## BaPt (space group P6_3/mmc)
SG4 results
lowest q = 0 optical phonon frequency ν_opt (minus sign if imaginary): 54.05 1/cm

## Pt3TeS3Se2 (space group P3m1)
rVV10 results
lowest q = 0 optical phonon frequency ν_opt (minus sign if imaginary): 30.18 1/cm

## La2Au (space group P-3m1)
PBEsol results
lowest q = 0 optical phonon frequency ν_opt (minus sign if imaginary): 57.79 1/cm

## Ba6SSe3Te2 (space group C2/m)
evGW0@r2SCAN results
calculated bandgap energy: 3.02 eV

## K2V2Br5Cl (space group Amm2), on the lattice of Rb2V2Br5Cl
vdW-DF2 results
magnetic moment per atom: 0.60 μB per atom

## Ba3V2O8 (space group R-3m), -1.5% uniaxial strain along [1-100]
PBE0 results
calculated direct gap E_g,dir: 6.335 eV
measured: unstrained Ba3V2O8 (R-3m): optical gap 3.57 eV (powder, diffuse reflectance edge)

## Au2Al2SeS3 (space group P1)
PBEsol results
remark: doubtful
static dielectric constant κ: 13.6

## CaBiO3 (space group R3), at 5 GPa
r2SCAN+D3(BJ)-ATM results
remark: without LO-TO splitting
maximum zone-center phonon frequency (no LO-TO splitting): 632 1/cm

## Na2LiTlI4 (space group Cmmm), -0.5% biaxial strain in the (010) plane
r²SCAN results
longest Tl–neighbour distance in the first coordination sphere: 3.453 angstrom
relative change in the (010) interplanar spacing: 0.295 %

## Ta2Pt (space group I4/mcm)
r²SCAN results
c-axis resistivity scaling figure of merit (ρ_0λ): 13.32 10⁻¹⁶ Ω m²

## Ti2MoC2 (space group Cm)
r²SCAN results
cell parameter a: 5.269 angstrom
length of lattice vector b: 3.042 angstrom
unit-cell edge length c: 7.467 angstrom
crystal density: 6.158 g/cm3
average nearest-neighbour interatomic distance: 2.111 angstrom
Mo–neighbour distance averaged over the 3 closest atoms: 2.101 angstrom

## Mg2AsSbO6 (space group R-3)
SevenNet-l3i5 (machine-learned potential) results
bulk modulus B: 120 GPa

## RbSnInBr2Cl4 (space group C2)
PBEsol results
Cl–neighbour distance averaged over the 2 closest atoms: 2.676 angstrom
Br–neighbour distance averaged over the 2 closest atoms: 2.833 angstrom

## Li4CuNBrCl (space group Imm2), +1% biaxial strain in the (010) plane, other dimensions held
PBEsol results
remark: without LO-TO splitting
maximum zone-center phonon frequency (no LO-TO splitting): 742 1/cm

## SrGa2O4 (space group P2_1)
MACE-MPA-0 (machine-learned potential) results
bulk modulus B: 59 GPa

## Mg2Pd3Sn2 (space group R3m)
PBEsol results
remark: without LO-TO splitting
maximum zone-center phonon frequency (no LO-TO splitting): 268 1/cm

## SnGe6C (space group R3m)
LDA results
calculated bandgap energy: 0.00 eV

## WNi (space group Cmcm)
HSE06 results
heat of formation: 0.17 eV atom⁻¹

## HfNb2VC4 (space group I4/mmm)
PBEsol results
heat of formation: -0.64 eV atom⁻¹

## Mg2C (space group Fm-3m)
r²SCAN results
cell parameter a: 5.422 angstrom
crystal density: 2.526 g/cm3
average nearest-neighbour interatomic distance: 2.348 angstrom
measured: density 2.503 g/cm³ (cubic)

## FeNiCu2 (space group I-4m2)
HSE06 results
remark: without LO-TO splitting
maximum zone-center phonon frequency (no LO-TO splitting): 251 1/cm

## MoPt2Au (space group P4/mmm)
LDA results
calculated bandgap energy: 0.00 eV

## ilmenite CdSnO3 (space group R-3), +2.4% biaxial strain in the (10-10) plane, other dimensions held
r²SCAN results
calculated bandgap energy: 1.54 eV
measured: unstrained CdSnO3 (ilmenite, R-3): band gap 3.07 eV

## stannite Cu2ZnGeTe4
HSE06 results
calculated direct gap E_g,dir: 0.573 eV

## Ba4Hf3O10 (space group I4/mmm), at 2 GPa
AM05 results
calculated bandgap energy: 3.64 eV

## MgVO3 (space group Cmcm), -2% uniaxial strain along [001]
PBEsol results
magnetic moment per atom: 0.20 μB per atom

## HfPt7 (space group Fm-3m)
PBEsol results
DOS near E_F (about ±0.2 eV): 0.992 states/eV per atom

## RbAgZrF6 (space group P312)
PBEsol results
static dielectric constant κ: 7.3

## In2Ga2PSbAsN (space group Pm)
PET-OMat-S (machine-learned potential) results
aggregate compressional wave velocity V_P: 4.284 km/s
isotropic aggregate V_S: 2.335 km/s
θ_D from the mean sound velocity: 270.8 K

## Li3YSc2S3Te3 (space group P31m), -0.8% biaxial strain in the (10-10) plane
HSE06 results
unit-cell edge length c: 6.835 angstrom
crystal density: 3.851 g/cm3
average nearest-neighbour interatomic distance: 2.515 angstrom
min. S–1NN distance: 2.365 angstrom
longest S–neighbour distance in the first coordination sphere: 2.720 angstrom
relative change in the (10-10) interplanar spacing: 0.492 %

## InTi2AlSb4 (space group R3m)
r²SCAN results
DOS near E_F (about ±0.2 eV): 0.337 states/eV per atom
spin polarization ratio near the Fermi energy: 44.99 %
maximum spin magnetic moment on a single atom: 1.229 Bohr magnetons

## Ta3NbSb4O4 (space group P1)
PBEsol+DMFT results
largest long-lived d-shell local moment in the paramagnetic state: 0.118 Bohr magnetons
maximum instantaneous local moment of a d shell: 1.625 Bohr magnetons
quasiparticle mass renormalization: 1.028